Calculated properties

1. CdAu2F8 (C2/m): r2SCAN+rVV10+SOC mean atomic volume 14.7 Å³/atom [observed: CdAu2F8 (P4/mcc): volume = 15.55 Å³/atom (diffraction)]
2. PdAuAgIn (I-4m2), -1.2% biaxial strain in the (100) plane: r2SCAN mean atomic volume 17.3 Å³/atom
3. Pd4Se (P-421c), -1% biaxial strain in the (001) plane: PBEsol mean atomic volume 15.3 Å³/atom
4. RbScSbH (P3m1): PBEsol mean atomic volume 30.2 Å³/atom
5. YMg5Pd3Zn3 (Imm2): HSE06 mean atomic volume 17.8 Å³/atom
6. La4Se3SAt4 (Cm): r2SCAN+D3(BJ) mean atomic volume 38.3 Å³/atom
7. Mg2Pb3S5 (R-3m), +2% uniaxial strain along [1-100]: r2SCAN mean atomic volume 23.1 Å³/atom
8. Mg2TaO3 (P-3m1): HSE12 mean atomic volume 9.6 Å³/atom
9. Ti4CN (Cmmm): PBEsol mean atomic volume 12.4 Å³/atom
10. V2Mo3 (R-3m): r2SCAN+D3(BJ)-ATM mean atomic volume 14.5 Å³/atom
11. AlTlSb2 (I-42d): PET-MAD-S 1.6 (machine-learned potential) mean atomic volume 33.2 Å³/atom
12. cubic perovskite BaFeO3: PET-OMat-S (machine-learned potential) mean atomic volume 13.1 Å³/atom [observed: BaFeO3 (R3m): volume = 13.08 Å³/atom (293 K, diffraction)]
13. NiPtCu8 (P4/m): EAM (force field) mean atomic volume 11.6 Å³/atom
14. TaNi4Cu (F-43m): r2SCAN mean atomic volume 11.7 Å³/atom
15. VMoSi3Ge (Cm), +4.5% biaxial strain in the (100) plane: LDA mean atomic volume 14.0 Å³/atom
16. FrOsF6 (R-3m): MS-B86bl mean atomic volume 23.0 Å³/atom
17. Ca2ZrTiN4 (P4mm): PBEsol mean atomic volume 14.4 Å³/atom
18. TaPt2 (Immm), at 12 GPa: HSE06 mean atomic volume 15.1 Å³/atom [observed: TaPt2 (Cmcm) at ambient pressure: volume = 15.90 Å³/atom (diffraction)]
19. SbNO (P32): r2SCAN mean atomic volume 16.7 Å³/atom
20. Ta4Nb4MnFe (Cmmm): r2SCAN mean atomic volume 16.4 Å³/atom
21. Ta3Au2 (I4/mmm): SOGGA mean atomic volume 17.1 Å³/atom
22. V2Ru (P4/mmm): GAM mean atomic volume 13.4 Å³/atom
23. Zr5NbC2N4 (Amm2): r2SCAN mean atomic volume 13.3 Å³/atom
24. PdAgO2 (Pmmm), -2% biaxial strain in the (001) plane: r2SCAN mean atomic volume 13.4 Å³/atom
25. Ti4ZrV3C4 (R3m): PET-OMAD-S (machine-learned potential) mean atomic volume 12.6 Å³/atom
26. KRbTlI3 (C2/c): LDA mean atomic volume 41.4 Å³/atom
27. HfRu2Ga (P4/mmm): rSCAN mean atomic volume 15.1 Å³/atom
28. SrAuP (Cmcm): PBEsol mean atomic volume 22.4 Å³/atom
29. Sn3Ge2C (I-4m2): mBEEF mean atomic volume 24.2 Å³/atom
30. NiAg4Sn (C2/m): MACE-MPA-0 (machine-learned potential) (remark: doubtful: it relaxed to a cell whose proportions differ from the given one's by over 8%) mean atomic volume 17.5 Å³/atom
31. Ga2PN (P4/mmm): PET-OMAD-S (machine-learned potential) mean atomic volume 13.2 Å³/atom
32. CaTe (Pm-3m): PBE0 mean atomic volume 30.0 Å³/atom [observed: CaTe (Fm-3m): volume = 31.93 Å³/atom (diffraction)]